Relaxed structures from a DFT study of Pt on Be's site in BeO (P63mc)

They can include metastable forms and reference structures, such as a clean host or a free molecule. Learned potentials proposed many of the starting structures, and made any amorphous part.

A periodic cell (Be51O52Pt, charge +2, net moment 2 μB), relaxed in DD-RSH-CAM with forces of up to 0.22 eV/Å left:
104
Lattice="6.7271 6.991 0 -2.6908 9.3213 0 4.0363 2.3303 8.741" pbc="T T T"
Be 1.426 3.996 0.034
Be 5.314 6.09 0.034
Be 0.011 6.212 0.005
Be 2.682 6.231 0.001
Be -1.291 8.416 0.04
Be 1.334 8.534 0.006
Be 3.895 8.562 0.04
Be 0.144 10.873 0.035
Be 5.306 10.999 0.04
O 2.701 10.872 1.647
O 4.035 13.213 1.648
O 1.347 3.891 1.655
O 4.031 3.876 1.684
O 0.002 6.213 1.653
O 2.689 6.223 1.651
O 5.373 6.211 1.654
O -1.346 8.534 1.657
O 1.34 8.545 1.653
O 4.026 8.548 1.659
O 6.725 8.544 1.726
O 0.007 10.867 1.655
O 5.378 10.888 1.659
Be 2.723 12.409 2.148
Be 2.665 3.088 2.16
Be 1.342 5.457 2.195
Be 4.02 5.464 2.157
Be 5.331 7.747 2.23
Be 0.01 7.759 2.202
Be 2.673 7.772 2.199
Be -1.302 10.061 2.229
Be 1.362 10.085 2.194
Be 4.036 10.101 2.201
Be 6.72 10.155 2.228
Be 5.386 12.447 2.198
Be 4.036 14.753 2.197
O 2.69 3.106 3.832
O 1.345 5.44 3.832
O 4.034 5.432 3.831
O 0 7.767 3.841
O 2.688 7.768 3.836
O 5.377 7.764 3.841
O 8.077 7.763 3.84
O 1.347 10.096 3.831
O 4.037 10.097 3.836
O 6.726 10.105 3.838
O 2.69 12.428 3.829
O 5.381 12.432 3.836
O 4.036 14.759 3.832
Be 4.037 3.88 3.943
Be 1.33 3.902 4.362
Be 2.671 6.226 4.357
Be 5.399 6.216 4.363
Be 1.341 8.542 4.37
Be 4.029 8.545 4.374
Be 6.728 8.547 4.374
Be 0.006 10.854 4.362
Be 2.69 10.854 4.356
Be 5.373 10.881 4.372
Be 4.053 13.215 4.356
Be 6.726 13.21 4.369
Be 5.385 15.525 4.374
O 2.684 6.231 6.001
O 5.391 6.222 6.003
O 4.036 8.54 6.019
O 6.731 8.549 6.019
O 9.406 8.532 6.003
O 1.336 8.556 6.021
O 2.692 10.862 6
O 5.374 10.877 6.018
O 8.058 10.882 6.001
O 4.052 13.204 6.002
O 6.74 13.207 6.02
O 5.375 15.522 6.022
O 4.033 3.882 6.522
Be 4.035 5.585 6.511
Be 8.053 7.737 6.546
Be 2.675 7.799 6.546
Be 5.392 7.791 6.545
Be 9.286 10.025 6.511
Be 1.339 10.097 6.542
Be 4.047 10.076 6.546
Be 6.699 10.101 6.545
Be 2.818 12.353 6.509
Be 5.416 12.426 6.545
Be 8.075 12.436 6.543
Be 4.04 14.752 6.543
Be 6.727 14.758 6.551
O 6.712 5.412 8.217
O 4.038 5.793 8.173
O 8.037 7.711 8.212
O 2.66 7.825 8.205
O 5.407 7.806 8.203
O 9.106 9.922 8.173
O 4.055 10.056 8.204
O 6.678 10.101 8.203
O 2.997 12.251 8.172
O 5.447 12.425 8.205
O 8.104 12.424 8.211
O 6.725 14.76 8.215
O 8.06 17.119 8.21
Pt 4.037 3.887 8.52
Be 6.752 13.21 8.74
Be 5.376 15.51 8.739
Be 8.056 15.554 8.74

A periodic cell (Be51O52Pt, charge +1, net moment 1 μB), relaxed in DD-RSH-CAM with forces of up to 0.25 eV/Å left:
104
Lattice="6.7271 6.991 0 -2.6908 9.3213 0 4.0363 2.3303 8.741" pbc="T T T"
Be 1.447 4.015 0.025
Be 5.312 6.062 0.025
Be -1.315 8.473 0.014
Be 3.926 8.506 0.019
Be 0.08 10.857 0.008
Be 5.377 11.007 0.02
O 2.704 10.868 1.643
O 4.035 13.21 1.648
O 1.359 3.903 1.663
O 4.034 3.866 1.683
O 0.004 6.216 1.653
O 2.698 6.226 1.652
O 5.371 6.197 1.663
O -1.354 8.541 1.653
O 1.335 8.546 1.651
O 4.024 8.541 1.651
O 6.686 8.57 1.734
O -0.002 10.869 1.65
O 5.386 10.896 1.652
Be 2.719 12.408 2.148
Be 2.666 3.087 2.158
Be 1.349 5.457 2.192
Be 4.026 5.455 2.159
Be -0.001 7.766 2.189
Be 2.676 7.774 2.192
Be 5.343 7.753 2.219
Be -1.338 10.083 2.195
Be 1.351 10.089 2.181
Be 4.042 10.098 2.185
Be 6.723 10.144 2.22
Be 5.385 12.446 2.192
Be 4.034 14.756 2.19
O 2.691 3.105 3.834
O 1.347 5.445 3.836
O 4.032 5.429 3.834
O -0.002 7.767 3.834
O 2.688 7.769 3.834
O 5.37 7.763 3.843
O 8.069 7.763 3.829
O 1.345 10.095 3.823
O 4.034 10.101 3.831
O 6.727 10.114 3.846
O 2.684 12.43 3.83
O 5.38 12.435 3.836
O 4.036 14.756 3.83
Be 4.031 3.881 4.003
Be 1.334 3.901 4.369
Be 2.677 6.227 4.367
Be 5.4 6.218 4.364
Be 1.34 8.543 4.364
Be 4.03 8.548 4.372
Be 6.727 8.549 4.365
Be -0.001 10.85 4.356
Be 2.684 10.86 4.361
Be 5.371 10.883 4.371
Be 4.045 13.214 4.365
Be 6.727 13.21 4.371
Be 5.382 15.527 4.366
O 2.688 6.242 6.007
O 5.409 6.236 5.993
O 4.038 8.549 6.019
O 9.403 8.51 5.987
O 1.337 8.551 6.011
O 6.737 8.554 6.011
O 2.68 10.871 6.001
O 5.367 10.881 6.016
O 8.051 10.876 6.007
O 4.037 13.204 6.004
O 6.738 13.203 6.02
O 5.381 15.515 6.013
O 3.978 3.916 6.487
Be 4.055 5.612 6.54
Be 2.678 7.804 6.548
Be 9.273 9.995 6.539
Be 1.335 10.092 6.545
Be 6.696 10.104 6.547
Be 8.085 12.431 6.547
Be 4.042 14.751 6.549
Be 8.054 7.726 6.551
Be 5.402 7.803 6.551
Be 4.036 10.09 6.552
Be 2.778 12.374 6.562
Be 5.403 12.429 6.552
Be 6.731 14.752 6.551
O 6.728 5.412 8.21
O 4.134 5.886 8.164
O 8.026 7.657 8.21
O 2.665 7.839 8.2
O 5.437 7.851 8.201
O 9.072 9.79 8.163
O 4.045 10.068 8.202
O 6.667 10.113 8.199
O 2.952 12.27 8.166
O 5.444 12.428 8.204
O 8.137 12.408 8.204
O 6.738 14.742 8.211
O 8.057 17.09 8.202
Pt 3.888 3.964 8.496
Be 4.057 8.558 8.739
Be 6.738 8.567 8.734
Be 5.361 10.873 8.739
Be 6.763 13.194 8.734
Be 5.376 15.48 8.736
Be 8.065 15.552 8.734

A periodic cell (Be51O52Pt, net moment 2 μB), relaxed in DD-RSH-CAM:
104
Lattice="6.7271 6.991 0 -2.6908 9.3213 0 4.0363 2.3303 8.741" pbc="T T T"
Be 1.402 3.992 0.001
Be 5.307 6.117 0.003
Be 1.332 13.164 0.001
O 0.003 6.222 1.648
O 4.038 8.545 1.644
O -1.346 8.551 1.648
O 1.341 8.551 1.649
O 2.705 10.878 1.649
O 5.395 10.892 1.644
O 1.354 3.899 1.659
O 4.034 3.872 1.659
O 2.7 6.225 1.657
O 5.37 6.208 1.661
O 0.001 10.873 1.654
O 4.031 13.216 1.653
O 6.724 8.553 1.933
Be 2.69 3.105 2.191
Be 4.031 5.429 2.194
Be 1.349 5.453 2.184
Be 0.001 7.773 2.182
Be 2.688 7.775 2.184
Be 5.361 7.755 2.249
Be -1.33 10.089 2.239
Be 1.354 10.099 2.178
Be 4.05 10.102 2.176
Be 6.735 10.132 2.249
Be 2.691 12.431 2.187
Be 5.385 12.445 2.183
Be 4.035 14.768 2.182
O 2.691 3.108 3.849
O 4.035 5.432 3.849
O 1.348 5.451 3.827
O 0.003 7.769 3.83
O 2.689 7.779 3.828
O 1.353 10.098 3.82
O 4.045 10.101 3.826
O 2.687 12.434 3.844
O 5.384 12.438 3.827
O 4.041 14.766 3.825
O 5.36 7.763 3.875
O 8.091 7.754 3.87
O 6.726 10.132 3.877
Be 1.341 3.904 4.37
Be 4.032 3.886 4.381
Be 2.684 6.23 4.354
Be 5.393 6.218 4.367
Be 1.344 8.549 4.36
Be 4.031 8.55 4.379
Be 6.731 8.552 4.372
Be 0.008 10.86 4.364
Be 2.694 10.868 4.352
Be 5.376 10.891 4.378
Be 4.045 13.216 4.354
Be 6.73 13.212 4.363
Be 5.388 15.529 4.377
O 2.678 6.248 5.988
O 5.418 6.238 5.989
O 4.037 8.55 6.024
O 9.414 8.511 5.986
O 1.338 8.553 6.007
O 6.738 8.558 6.022
O 2.69 10.855 5.988
O 5.368 10.887 6.02
O 8.052 10.894 5.999
O 4.059 13.213 5.989
O 6.738 13.21 6.013
O 5.385 15.519 6.017
O 4.029 3.893 6.092
Be 4.052 5.569 6.504
Be 9.318 10.028 6.507
Be 1.339 10.098 6.541
Be 2.76 12.391 6.505
Be 8.084 12.438 6.54
Be 4.043 14.755 6.545
Be 8.063 7.741 6.555
Be 2.678 7.8 6.55
Be 5.4 7.795 6.557
Be 4.036 10.096 6.555
Be 6.706 10.11 6.551
Be 5.4 12.437 6.552
Be 6.731 14.758 6.552
O 4.087 5.903 8.085
O 9.046 9.829 8.089
O 2.959 12.275 8.105
O 6.719 5.419 8.2
O 8.026 7.672 8.208
O 2.65 7.856 8.201
O 5.431 7.852 8.206
O 4.046 10.074 8.201
O 6.657 10.117 8.201
O 5.444 12.437 8.204
O 8.12 12.424 8.198
O 6.733 14.753 8.207
O 8.053 17.105 8.198
Pt 3.933 3.95 8.62
Be 4.051 8.563 8.733
Be 6.737 8.566 8.738
Be 2.72 10.832 8.735
Be 7.975 10.841 8.731
Be 5.361 10.881 8.736
Be 4.098 13.192 8.738
Be 6.759 13.207 8.738
Be 9.415 13.334 8.731
Be 8.054 15.566 8.74

A periodic cell (Be51O52Pt, charge -1, net moment 1 μB), relaxed in DD-RSH-CAM with forces of up to 0.22 eV/Å left:
104
Lattice="6.7271 6.991 0 -2.6908 9.3213 0 4.0363 2.3303 8.741" pbc="T T T"
O 1.338 8.551 1.649
O 1.347 3.899 1.661
O 4.03 3.878 1.656
O 0 6.215 1.651
O 2.697 6.227 1.655
O 5.367 6.219 1.659
O -1.341 8.546 1.652
O 4.03 8.552 1.653
O 0.008 10.872 1.66
O 2.704 10.885 1.654
O 5.383 10.897 1.656
O 4.025 13.222 1.654
O 6.726 8.554 2.007
Be 2.683 3.105 2.184
Be 1.347 5.448 2.177
Be 4.031 5.437 2.185
Be -0.001 7.771 2.178
Be 2.689 7.78 2.177
Be 5.366 7.771 2.238
Be -1.335 10.095 2.238
Be 1.352 10.101 2.176
Be 4.049 10.102 2.178
Be 6.725 10.122 2.241
Be 2.688 12.436 2.185
Be 5.379 12.442 2.179
Be 4.032 14.778 2.174
O 2.687 3.11 3.844
O 4.032 5.434 3.842
O 1.344 5.453 3.821
O 0.002 7.769 3.83
O 2.685 7.781 3.827
O 1.352 10.098 3.819
O 4.044 10.1 3.831
O 2.688 12.434 3.838
O 5.381 12.441 3.828
O 4.038 14.771 3.821
O 5.35 7.76 3.885
O 8.099 7.752 3.883
O 6.721 10.143 3.887
Be 1.337 3.907 4.373
Be 4.031 3.886 4.387
Be 2.68 6.23 4.352
Be 5.385 6.219 4.371
Be 1.342 8.55 4.361
Be 4.029 8.546 4.385
Be 6.728 8.555 4.367
Be 0.008 10.866 4.37
Be 2.694 10.865 4.351
Be 5.374 10.893 4.385
Be 4.043 13.221 4.351
Be 6.727 13.213 4.363
Be 5.387 15.534 4.379
O 2.666 6.247 5.974
O 5.411 6.231 5.99
O 4.033 8.542 6.027
O 9.417 8.521 5.987
O 1.333 8.552 6.006
O 6.735 8.56 6.024
O 2.69 10.842 5.974
O 5.364 10.889 6.027
O 8.049 10.906 5.991
O 4.065 13.22 5.975
O 6.731 13.217 6.007
O 5.384 15.526 6.016
O 4.037 3.891 6.064
Be 4.033 5.545 6.525
Be 1.338 10.105 6.54
Be 9.336 10.057 6.535
Be 2.775 12.379 6.518
Be 8.077 12.443 6.541
Be 4.038 14.755 6.544
Be 2.674 7.79 6.562
Be 5.397 7.783 6.565
Be 8.067 7.756 6.56
Be 4.034 10.088 6.567
Be 6.713 10.114 6.564
Be 5.397 12.44 6.564
Be 6.726 14.764 6.553
O 4.022 5.92 8.06
O 9.025 9.875 8.064
O 3.091 12.184 8.052
O 6.726 5.422 8.189
O 8.034 7.689 8.206
O 5.436 7.827 8.208
O 2.63 7.854 8.206
O 4.06 10.026 8.207
O 6.655 10.122 8.206
O 5.471 12.444 8.208
O 8.09 12.447 8.188
O 6.726 14.765 8.205
O 8.055 17.108 8.189
Pt 4.073 3.918 8.675
Be 5.391 6.267 8.727
Be 4.048 8.531 8.729
Be 9.36 8.517 8.725
Be 6.737 8.569 8.73
Be 2.732 10.832 8.723
Be 5.362 10.878 8.728
Be 8.024 10.865 8.721
Be 4.083 13.181 8.727
Be 6.76 13.214 8.734
Be 9.402 13.285 8.728
Be 5.363 15.509 8.734
Be 8.049 15.574 8.735

A periodic cell (Be51O52Pt, charge -3, net moment 1 μB), relaxed in DD-RSH-CAM with forces of up to 0.15 eV/Å left:
104
Lattice="6.7271 6.991 0 -2.6908 9.3213 0 4.0363 2.3303 8.741" pbc="T T T"
Pt 0.188 1.463 0.049
Be -0.172 10.921 0.016
O 1.351 3.903 1.683
O 4.032 3.871 1.658
O 0.002 6.201 1.666
O 2.694 6.22 1.662
O 5.361 6.205 1.673
O -1.32 8.487 1.67
O 1.339 8.541 1.66
O 4.02 8.545 1.665
O 0.064 10.877 1.68
O 2.721 10.876 1.662
O 5.381 10.898 1.662
O 4.026 13.218 1.656
Be -1.43 10.144 1.825
Be 2.68 3.087 2.194
Be 1.349 5.441 2.186
Be 4.031 5.428 2.18
Be 0 7.765 2.192
Be 2.681 7.775 2.18
Be 5.342 7.755 2.249
Be 1.352 10.091 2.18
Be 4.059 10.092 2.184
Be 6.722 10.134 2.244
Be 2.691 12.426 2.179
Be 5.38 12.437 2.183
Be 4.04 14.784 2.183
O 6.683 8.566 2.387
O 2.675 3.101 3.838
O 4.018 5.419 3.829
O 1.35 5.462 3.833
O 0.003 7.756 3.849
O 2.669 7.777 3.836
O 1.358 10.083 3.823
O 4.056 10.089 3.836
O 2.692 12.422 3.821
O 5.374 12.45 3.828
O 4.031 14.775 3.822
O 5.259 7.702 3.924
O 6.722 10.236 3.923
O 8.131 7.724 4.008
Be 6.753 8.53 4.002
Be 2.693 10.845 4.336
Be 4.046 13.234 4.338
Be 1.338 3.915 4.397
Be 4.016 3.874 4.359
Be 2.68 6.227 4.358
Be 5.367 6.202 4.39
Be 1.333 8.542 4.369
Be 4.016 8.533 4.417
Be -0.014 10.846 4.386
Be 5.378 10.902 4.414
Be 6.726 13.212 4.376
Be 5.39 15.555 4.4
O 2.678 10.817 5.933
O 4.074 13.241 5.934
O 4.035 3.886 5.968
O 2.663 6.237 5.973
O 5.411 6.213 5.998
O 1.331 8.537 6.016
O 9.44 8.531 6.013
O 5.353 10.888 6.045
O 8.058 10.909 6.004
O 6.73 13.208 6.018
O 4.019 8.541 6.051
O 6.723 8.559 6.12
O 5.39 15.513 6.052
Be 2.757 12.389 6.449
Be 2.653 3.087 6.541
Be 4.039 5.487 6.525
Be 1.34 10.099 6.539
Be 4.043 14.754 6.546
Be 2.681 7.773 6.573
Be 5.413 7.78 6.576
Be 8.054 7.78 6.55
Be 4.023 10.098 6.601
Be 6.716 10.083 6.571
Be 5.374 12.432 6.604
Be 8.075 12.433 6.552
Be 6.721 14.753 6.568
O 3.22 12.119 7.87
O 4 5.847 8.025
O 9.067 9.93 8.051
O 6.745 5.447 8.18
O 8.062 7.709 8.23
O 2.636 7.825 8.217
O 5.42 7.784 8.241
O 4.071 9.998 8.224
O 6.671 10.111 8.233
O 5.513 12.422 8.212
O 8.1 12.442 8.195
O 6.734 14.755 8.217
O 8.055 17.073 8.176
Be 5.354 6.187 8.728
Be 4.052 8.521 8.74
Be 6.735 8.548 8.721
Be 9.409 8.571 8.724
Be 2.642 10.931 8.726
Be 5.359 10.881 8.722
Be 8.043 10.862 8.722
Be 6.757 13.194 8.738
Be 9.423 13.241 8.722
Be 5.373 15.519 8.732
Be 8.058 15.562 8.736

A periodic cell (Be51O52Pt, net moment 2 μB), relaxed in DD-RSH-CAM with forces of up to 0.14 eV/Å left:
104
Lattice="6.7271 6.991 0 -2.6908 9.3213 0 4.0363 2.3303 8.741" pbc="T T T"
Be 5.335 10.989 0
Be 4.005 13.238 0
O 1.345 3.882 1.649
O 1.349 8.538 1.646
O 4.042 8.544 1.649
O 0.007 10.857 1.649
O 4.03 3.872 1.652
O 0.004 6.202 1.651
O 2.701 6.215 1.653
O 5.376 6.213 1.656
O -1.337 8.529 1.655
O 2.704 10.875 1.652
O 5.382 10.886 1.656
O 4.025 13.211 1.656
O 6.732 8.541 1.935
Be 2.69 3.096 2.183
Be 1.35 5.44 2.182
Be 4.035 5.428 2.188
Be 0.009 7.756 2.184
Be 2.695 7.769 2.182
Be 5.364 7.756 2.242
Be -1.323 10.071 2.248
Be 1.359 10.087 2.18
Be 4.047 10.095 2.184
Be 6.723 10.122 2.249
Be 2.689 12.425 2.187
Be 5.38 12.434 2.186
Be 4.035 14.761 2.183
O 2.694 3.101 3.844
O 1.347 5.438 3.822
O 4.037 5.426 3.845
O 0.005 7.757 3.832
O 2.689 7.772 3.826
O 1.351 10.089 3.82
O 4.048 10.09 3.831
O 2.692 12.426 3.844
O 5.384 12.429 3.83
O 4.042 14.761 3.829
O 8.097 7.744 3.875
O 5.365 7.755 3.874
O 6.728 10.124 3.875
Be 2.682 6.223 4.347
Be 2.697 10.854 4.347
Be 1.345 3.895 4.371
Be 4.04 3.879 4.375
Be 5.39 6.21 4.369
Be 1.343 8.541 4.362
Be 4.032 8.537 4.377
Be 6.734 8.544 4.372
Be 0.011 10.859 4.37
Be 5.379 10.88 4.381
Be 4.049 13.209 4.352
Be 6.731 13.202 4.363
Be 5.391 15.52 4.381
O 2.667 6.242 5.975
O 5.408 6.225 5.998
O 1.335 8.547 6.009
O 4.038 8.532 6.021
O 6.738 8.549 6.02
O 9.421 8.524 5.999
O 2.699 10.829 5.976
O 5.375 10.872 6.026
O 8.063 10.89 6
O 4.067 13.201 5.987
O 6.736 13.206 6.011
O 5.38 15.519 6.025
O 4.049 3.886 6.087
Be 2.629 3.068 6.513
Be 4.027 5.56 6.504
Be 1.344 10.093 6.543
Be 2.794 12.348 6.5
Be 5.411 12.423 6.549
Be 8.079 12.438 6.542
Be 4.037 14.742 6.544
Be 8.071 7.748 6.551
Be 2.673 7.79 6.555
Be 5.4 7.78 6.551
Be 4.047 10.069 6.559
Be 6.723 10.101 6.551
Be 6.727 14.755 6.552
O 3.991 5.896 8.085
O 9.155 9.942 8.112
O 3.064 12.152 8.082
O 6.701 5.398 8.2
O 8.05 7.71 8.204
O 5.436 7.818 8.203
O 2.63 7.856 8.207
O 4.083 10.013 8.207
O 6.703 10.104 8.201
O 5.476 12.421 8.201
O 8.097 12.439 8.197
O 6.719 14.757 8.205
O 8.061 17.104 8.198
Pt 4.15 3.946 8.622
Be 5.4 6.314 8.733
Be 4.05 8.525 8.737
Be 9.373 8.496 8.738
Be 6.745 8.56 8.737
Be 2.756 10.771 8.739
Be 5.389 10.854 8.733
Be 8.023 10.871 8.736
Be 4.145 13.143 8.732
Be 6.763 13.207 8.739
Be 5.366 15.508 8.739

A periodic cell (Be51O52Pt, charge +3, atomic moments summing to 0.9 μB), relaxed in HSE06 with forces of up to 0.33 eV/Å left:
104
Lattice="6.7271 6.991 0 -2.6908 9.3213 0 4.0363 2.3303 8.741" pbc="T T T"
Be 0.015 6.224 0.009
Be 2.696 6.235 0.007
Be 1.318 8.541 0.013
Be 2.708 10.875 0.011
Be 1.361 13.169 0.013
Be 4.029 13.202 0.006
Be 1.494 4.018 0.064
Be 5.334 6.024 0.066
Be -1.338 8.399 0.064
Be 3.874 8.55 0.063
Be 0.138 10.919 0.059
Be 5.313 11.015 0.063
O 2.706 10.864 1.644
O 1.36 3.897 1.665
O 4.038 3.872 1.694
O 0.005 6.218 1.65
O 2.694 6.222 1.652
O 5.377 6.199 1.665
O -1.351 8.536 1.658
O 1.339 8.543 1.651
O 4.029 8.541 1.655
O 6.705 8.557 1.688
O 0.004 10.871 1.658
O 5.386 10.889 1.657
O 4.041 13.206 1.651
Be 2.67 3.089 2.184
Be 1.346 5.465 2.203
Be 4.02 5.459 2.175
Be 5.323 7.737 2.234
Be 0.012 7.759 2.209
Be 2.669 7.768 2.207
Be -1.303 10.06 2.219
Be 1.364 10.079 2.198
Be 4.04 10.097 2.21
Be 6.727 10.169 2.232
Be 2.729 12.405 2.162
Be 5.392 12.453 2.209
Be 4.04 14.745 2.212
O 2.691 3.103 3.848
O 1.346 5.443 3.836
O 4.036 5.435 3.847
O 0.002 7.765 3.843
O 2.691 7.77 3.837
O 5.379 7.767 3.835
O 8.07 7.761 3.826
O 1.349 10.091 3.828
O 4.037 10.098 3.837
O 6.726 10.104 3.835
O 2.693 12.425 3.844
O 5.385 12.431 3.842
O 4.042 14.754 3.836
Be 4.039 3.881 3.962
Be 0.004 10.84 4.348
Be 1.327 3.903 4.356
Be 2.67 6.231 4.354
Be 5.411 6.221 4.354
Be 1.343 8.539 4.372
Be 4.031 8.548 4.376
Be 6.729 8.547 4.371
Be 2.688 10.849 4.354
Be 5.372 10.881 4.376
Be 4.058 13.214 4.358
Be 6.728 13.21 4.378
Be 5.389 15.524 4.374
O 2.687 6.235 6.004
O 5.412 6.232 5.992
O 1.342 8.549 6.024
O 4.039 8.548 6.024
O 9.408 8.51 5.987
O 6.737 8.551 6.016
O 2.678 10.872 6.008
O 5.368 10.879 6.022
O 8.051 10.877 6
O 4.038 13.207 6.013
O 6.74 13.199 6.037
O 5.383 15.518 6.024
Be 4.053 5.601 6.436
Be 9.278 10.002 6.432
Be 2.776 12.377 6.447
O 3.99 3.906 6.457
Be 8.054 7.731 6.541
Be 2.683 7.801 6.539
Be 5.398 7.8 6.539
Be 1.336 10.082 6.537
Be 4.038 10.09 6.542
Be 6.694 10.099 6.537
Be 5.404 12.424 6.543
Be 8.083 12.429 6.528
Be 4.052 14.76 6.541
Be 6.734 14.752 6.55
O 6.734 5.426 8.223
O 4.128 5.786 8.16
O 8.042 7.703 8.215
O 2.682 7.811 8.204
O 5.41 7.818 8.203
O 9.142 9.847 8.154
O 4.025 10.099 8.204
O 6.682 10.105 8.2
O 2.849 12.345 8.191
O 5.411 12.427 8.21
O 8.159 12.384 8.214
O 6.74 14.74 8.22
O 8.06 17.09 8.213
Pt 3.923 3.947 8.472

A periodic cell (Be51O52Pt, charge +2, atomic moments summing to 1.8 μB), relaxed in HSE06 with forces of up to 0.20 eV/Å left:
104
Lattice="6.7271 6.991 0 -2.6908 9.3213 0 4.0363 2.3303 8.741" pbc="T T T"
Be 1.429 3.991 0.037
Be 5.317 6.09 0.037
Be 0.011 6.208 0.005
Be 2.686 6.232 0.002
Be -1.297 8.417 0.04
Be 1.33 8.536 0.005
Be 3.897 8.566 0.041
Be 0.142 10.876 0.038
Be 2.719 10.881 0.001
Be 5.306 10.996 0.041
Be 1.339 13.177 0.003
Be 4.017 13.225 0.001
O 2.701 10.873 1.649
O 4.034 13.213 1.649
O 1.349 3.89 1.658
O 4.032 3.876 1.683
O 0.002 6.213 1.651
O 2.691 6.222 1.652
O 5.373 6.211 1.658
O -1.346 8.535 1.657
O 1.339 8.545 1.651
O 4.027 8.549 1.658
O 6.726 8.544 1.738
O 0.007 10.868 1.658
O 5.377 10.887 1.659
Be 2.668 3.089 2.169
Be 1.343 5.457 2.194
Be 4.021 5.46 2.165
Be 5.331 7.747 2.229
Be 0.01 7.759 2.201
Be 2.673 7.772 2.198
Be -1.301 10.061 2.228
Be 1.362 10.085 2.194
Be 4.037 10.101 2.202
Be 6.72 10.155 2.226
Be 2.72 12.411 2.156
Be 5.386 12.447 2.198
Be 4.036 14.754 2.199
O 2.689 3.105 3.842
O 1.345 5.44 3.831
O 4.034 5.433 3.841
O 0 7.766 3.839
O 2.688 7.769 3.835
O 5.377 7.765 3.841
O 8.074 7.763 3.841
O 1.347 10.095 3.83
O 4.038 10.096 3.836
O 6.725 10.103 3.839
O 2.692 12.427 3.839
O 5.382 12.43 3.835
O 4.036 14.76 3.832
Be 4.037 3.88 3.979
Be 1.327 3.902 4.362
Be 2.67 6.228 4.357
Be 5.4 6.218 4.363
Be 1.341 8.542 4.37
Be 4.029 8.545 4.375
Be 6.728 8.547 4.377
Be 0.005 10.851 4.362
Be 2.69 10.851 4.356
Be 5.373 10.88 4.374
Be 4.056 13.216 4.356
Be 6.726 13.21 4.369
Be 5.386 15.526 4.375
O 2.68 6.231 5.998
O 5.397 6.223 6.002
O 4.037 8.538 6.019
O 9.407 8.528 6.001
O 1.336 8.554 6.02
O 6.733 8.551 6.02
O 2.689 10.857 5.998
O 5.372 10.878 6.019
O 8.055 10.886 5.999
O 4.055 13.207 6
O 6.739 13.208 6.019
O 5.377 15.523 6.022
O 4.034 3.882 6.479
Be 4.035 5.585 6.5
Be 8.054 7.738 6.547
Be 2.675 7.797 6.546
Be 5.393 7.79 6.546
Be 9.286 10.026 6.5
Be 1.338 10.095 6.542
Be 4.046 10.076 6.546
Be 6.7 10.102 6.546
Be 2.818 12.353 6.498
Be 5.415 12.427 6.546
Be 8.074 12.438 6.543
Be 4.043 14.753 6.543
Be 6.727 14.758 6.552
O 6.711 5.41 8.215
O 4.039 5.803 8.164
O 8.036 7.71 8.211
O 2.659 7.827 8.204
O 5.408 7.805 8.201
O 9.096 9.916 8.164
O 4.053 10.055 8.201
O 6.678 10.101 8.201
O 3.005 12.247 8.164
O 5.449 12.425 8.205
O 8.106 12.424 8.209
O 6.724 14.76 8.215
O 8.058 17.12 8.208
Pt 4.036 3.887 8.511

A periodic cell (Be51O52Pt, charge +1, atomic moments summing to 0.9 μB), relaxed in HSE06 with forces of up to 0.24 eV/Å left:
104
Lattice="6.7271 6.991 0 -2.6908 9.3213 0 4.0363 2.3303 8.741" pbc="T T T"
Be 1.454 4.013 0.028
Be 5.313 6.059 0.029
Be -1.321 8.471 0.012
Be 3.93 8.515 0.018
Be 0.079 10.863 0.011
Be 5.373 11 0.019
Be 1.341 13.146 0
O -1.355 8.541 1.649
O 1.335 8.546 1.649
O 4.024 8.543 1.649
O 2.702 10.871 1.647
O 1.363 3.901 1.665
O 4.035 3.867 1.676
O 0.004 6.216 1.651
O 2.7 6.224 1.655
O 5.371 6.195 1.665
O 6.688 8.568 1.728
O -0.002 10.872 1.653
O 5.385 10.896 1.651
O 4.032 13.209 1.652
Be 2.676 3.092 2.173
Be 4.026 5.442 2.173
Be 1.349 5.458 2.192
Be 5.34 7.75 2.212
Be -0.001 7.767 2.187
Be 2.676 7.774 2.191
Be -1.335 10.082 2.188
Be 1.351 10.09 2.181
Be 4.042 10.099 2.186
Be 6.725 10.148 2.212
Be 2.709 12.414 2.164
Be 5.385 12.446 2.191
Be 4.035 14.755 2.191
O 2.691 3.105 3.849
O 1.346 5.445 3.835
O -0.002 7.767 3.832
O 2.689 7.771 3.833
O 5.373 7.766 3.838
O 8.065 7.764 3.823
O 1.345 10.094 3.822
O 4.035 10.1 3.83
O 6.725 10.111 3.841
O 2.682 12.43 3.846
O 5.38 12.434 3.834
O 4.037 14.756 3.829
O 4.032 5.429 3.85
Be 4.029 3.882 4.109
Be 1.33 3.901 4.367
Be 2.676 6.23 4.366
Be 5.402 6.221 4.361
Be 1.34 8.543 4.364
Be 4.031 8.548 4.372
Be 6.726 8.55 4.366
Be -0.003 10.847 4.353
Be 2.685 10.857 4.361
Be 5.372 10.883 4.371
Be 4.047 13.214 4.365
Be 6.726 13.21 4.37
Be 5.382 15.528 4.365
O 2.684 6.243 6.005
O 5.415 6.239 5.99
O 1.338 8.549 6.011
O 4.039 8.546 6.018
O 9.404 8.505 5.984
O 6.74 8.555 6.012
O 2.679 10.864 6
O 5.365 10.881 6.015
O 8.048 10.881 6.005
O 4.042 13.207 6.003
O 6.738 13.204 6.019
O 5.382 15.516 6.011
O 3.986 3.911 6.42
Be 4.057 5.614 6.528
Be 9.27 9.993 6.526
Be 1.335 10.09 6.546
Be 6.695 10.105 6.55
Be 2.782 12.371 6.549
Be 8.083 12.432 6.546
Be 4.044 14.753 6.55
Be 8.055 7.726 6.553
Be 2.678 7.803 6.55
Be 5.404 7.802 6.554
Be 4.035 10.089 6.553
Be 5.402 12.43 6.553
Be 6.731 14.752 6.551
O 6.726 5.41 8.208
O 4.135 5.89 8.155
O 8.024 7.656 8.21
O 2.664 7.839 8.2
O 5.439 7.853 8.203
O 9.065 9.788 8.153
O 4.044 10.068 8.2
O 6.667 10.115 8.198
O 2.956 12.269 8.159
O 5.444 12.429 8.205
O 8.134 12.411 8.203
O 6.738 14.742 8.21
O 8.055 17.09 8.202
Pt 3.881 3.973 8.48
Be 4.057 8.554 8.738
Be 6.745 8.57 8.738
Be 5.358 10.875 8.739
Be 6.763 13.197 8.738
Be 8.062 15.55 8.738
